Q: What does mBEEF give for Fe2Si (P-62m) (at 3 GPa) (remark: doubtful: it relaxed to a cell whose proportions differ from the given one's by over 8%)?
A: The total magnetic moment per atom is 1.40 μB/atom.

Task: estimate the HSE06 result for Ba2HFBr2 (P-4m2).
Answer: theoretical minimum vertical band gap 4.900 eV and hole effective mass (harmonic mean over directions) 1.628 mₑ

Q: What does r2SCAN give for Sr2TiRuO6 (Fm-3m)?
A: The bulk modulus K is 193 GPa.

Q: What does PBEsol give for PbGe9 (I-4m2) (+0.5% (100) biaxial strain)?
A: The average volume per atom is 24.6 Å³/atom.

Task: estimate the rVV10 result for C8H12O4 (P-1) (at 6 GPa).
Answer: lowest Γ-point phonon frequency excluding acoustic modes (imaginary reported as negative) 102.9 cm⁻¹

Task: estimate the PBEsol result for CsClF6 (R-3) (remark: doubtful).
Answer: hole effective mass (harmonic mean over directions) 3.889 mₑ

Q: What does MS-PBEl give for MoGe2 (P6222)?
A: The theoretical VBM–CBM gap is 0.00 eV.
When MoGe2 (phase not stated) is measured, the band gap is 0 eV (metallic, no gap).

Q: What does rSCAN give for ZrSnSe2S2 (P-4) (pressure: 1.5 GPa)?
A: The average volume per atom is 28.4 Å³/atom.

Task: estimate the HSE06@PBE result for ZnSnO2 (Pmmn).
Answer: theoretical minimum vertical band gap 2.133 eV

Q: What does HSEsol give for scheelite-type ZrGeO4 (-0.5% (001) biaxial strain)?
A: The theoretical minimum vertical band gap is 5.910 eV.

Task: estimate the OFR2 result for AgInSe2 (R3m) (Pm chemical order, 50% hetero-pairs).
Answer: density of states within about 0.4 eV of the Fermi energy 0.165 states/eV per atom

Task: estimate the LDA result for Ca2Cu2BiSb (P-4m2).
Answer: enthalpy of formation -0.57 eV/atom

Q: What does PBEsol give for Pt4MgGa5 (Cm) (uniaxial strain ∥ [001]: -1%)?
A: The average volume per atom is 16.4 Å³/atom.

Q: What does rev-vdW-DF2 give for VSn2PtS8 (P2/m) (uniaxial strain ∥ [100]: -1.2%)?
A: The density of states within about 0.4 eV of the Fermi energy is 0.307 states/eV per atom, the electron spin polarization in an energy window around EF is 55.95 %, the largest local spin magnetic moment μ_spin is 1.097 μB, the strain energy is 1.028 meV atom⁻¹ and the stress along the uniaxial loading direction (positive for tension) is -1.339 GPa.

Task: estimate the Tersoff (force field) result for Ge3Si (P21/m) (-2% (001) biaxial strain).
Answer: strain energy 10.40 meV atom⁻¹ and mean in-plane stress σ∥ (positive = tensile) -3.878 GPa

Task: estimate the GFN1-xTB (tight binding) result for Si4CSn3 (Pmm2) (-2% (001) biaxial strain).
Answer: strain energy 6.787 meV atom⁻¹ and mean in-plane stress σ∥ (positive = tensile) -2.450 GPa

Task: estimate the MS2 result for NaGaO2 (R-3m) (using the AgGaO2 cell parameters) (remark: doubtful).
Answer: hole effective mass (harmonic mean over directions) 1.234 mₑ

Q: What does DD-r2SCANH give for moganite (SiO2) (C2/c) (-1.5% uniaxial strain along [100])?
A: The theoretical minimum vertical band gap is 10.58 eV.
When unstrained SiO2 (P42/mnm) is measured, the optical gap is 8.75 eV (single crystal, 290 K, optical absorption threshold).

Q: What does PET-MAD-S 1.6 (machine-learned potential) give for TaPt6Ga (P4/mmm)?
A: The lowest Γ-point phonon frequency excluding acoustic modes (imaginary reported as negative) is 79.16 cm⁻¹.

Q: What does PBEsol give for SrCu2SiS4 (I-42m)?
A: The average volume per atom is 19.2 Å³/atom.

Q: What does HSE06 give for Cs2PbGe2Te4 (C2/m)?
A: The theoretical minimum vertical band gap is 1.362 eV.

Q: What does PBEsol give for ScGaNb2O8 (P-1) (remark: doubtful)?
A: The average electron effective mass is 1.81 mₑ.

Q: What does r2SCAN+D3(BJ) give for C20H14N2S6 (P21/c) (at 1.5 GPa)?
A: The lattice parameter a is 11.79 Å, the lattice parameter b is 4.476 Å, the lattice parameter c is 17.63 Å, the ρ is 1.762 g/cc, the average nearest-neighbour interatomic distance is 1.237 Å and the minimum first-shell distance around H is 1.081 Å.
As measured, C20H14N2S6 (P21/c) has a = 11.984, b = 4.793, c = 18.29 Å (single crystal, 271 K, single-crystal X-ray diffraction, on the paper's own axes).

Q: What does HSE06 give for CaCrCoC2 (I-4m2) (spins parallel)?
A: The theoretical VBM–CBM gap is 0.00 eV.